Calculated properties

crystal, space group, case, method, enthalpy of formation [eV/atom], lab value
orthorhombic CsFeCrTe3, "Cmcm, no. 63", -, r2SCAN+rVV10, -0.57, -
tetragonal AgTaF6, "P42/mcm, no. 132", -, GGA-PBE, -2.73, -
hexagonal Mn2NiCuAs2, "P-62m, no. 189", -, r²SCAN, -0.31, -
hexagonal SmAuIn, "P-62m, no. 189", -, r²SCAN, -0.87, -
cubic CrSbTe, "P213, no. 198", -, GGA-PBE, -0.06, -
Cs4BeP2, R-3m, -, r2SCAN+rVV10, -0.53, -
orthorhombic KVO3, "Cmcm, no. 63", -, r2SCAN+U, -2.42, "KVO3 (orthorhombic, Pbcm): formation enthalpy = -1170 kJ/mol"
monoclinic Na2Mg(N3)4, "P2/m, no. 10", -, r²SCAN, -0.04, -
tetragonal Cs2Hg6Te7, "P42nm, no. 102", -, r2SCAN+rVV10, -0.40, -
Cs2Li5Zn2Cl11, R3, -, r²SCAN, -1.89, -
hexagonal YPtSb, "P63mc, no. 186", no spin, GGA-PBE, -1.17, -
triclinic LiLu2NbO6, "P-1, no. 2", -, HSE, -3.14, -
LiHfIrSn, P4mm, -, r²SCAN, -0.41, -
Li2BeF4, I-42d, -, r²SCAN, -3.32, "Li2BeF4 (R-3): formation enthalpy = -2274 kJ/mol, or -3.367 eV/atom (298 K)"
orthorhombic CrTaO4, "Cmmm, no. 65", -, r2SCAN+U+rVV10, -2.84, -
monoclinic BeSi(PO4)2, "C2, no. 5", -, r²SCAN, -2.64, -
trigonal LuAl3SbSe5, "P-31m, no. 162", -, r2SCAN+rVV10, -1.05, -
triclinic WI2Cl4, "P-1, no. 2", -, HSEsol, -0.60, -
brannerite-type ThTi2O6, -, -, r²SCAN, -3.62, "formation enthalpy = -3095 kJ/mol (brannerite, drop solution calorimetry)"
cubic PdPb, "Pm-3m, no. 221", -, r²SCAN, -0.16, -
KHBPO5, P1, -, r²SCAN, -2.27, -
rhombohedral Nb2PTe2, "R-3m, no. 166", -, r2SCAN+rVV10, -0.71, -
CrMnSi2P4, Pc, -, r²SCAN, -0.27, -
CsW2F7, P4/mmm, -, r2SCAN+U+rVV10, -2.61, -
trigonal NiP2O6, "P-31m, no. 162", -, r2SCAN+U, -2.04, -
CaNi2Cl6, Fddd, -, r2SCAN+U, -1.55, -
orthorhombic InAlCl4, "Pnma, no. 62", -, r2SCAN+rVV10, -1.61, -
B2 CuZn, -, -, r²SCAN, -0.11, formation enthalpy = -23.9 kJ/mol
trigonal Be3Sc2O3(BO3)2, "P3, no. 143", -, r²SCAN, -3.04, -
cubic BaCeO3, -, -, r²SCAN, -3.38, "BaCeO3 (perovskite, Pnma): formation enthalpy = -1688.6 kJ/mol (powder, 298 K, solution calorimetry)"
Eu4MnS5, I4, -, GGA-PBE, -1.81, -
hexagonal BaZrWO6, "P6322, no. 182", -, r²SCAN, -3.08, -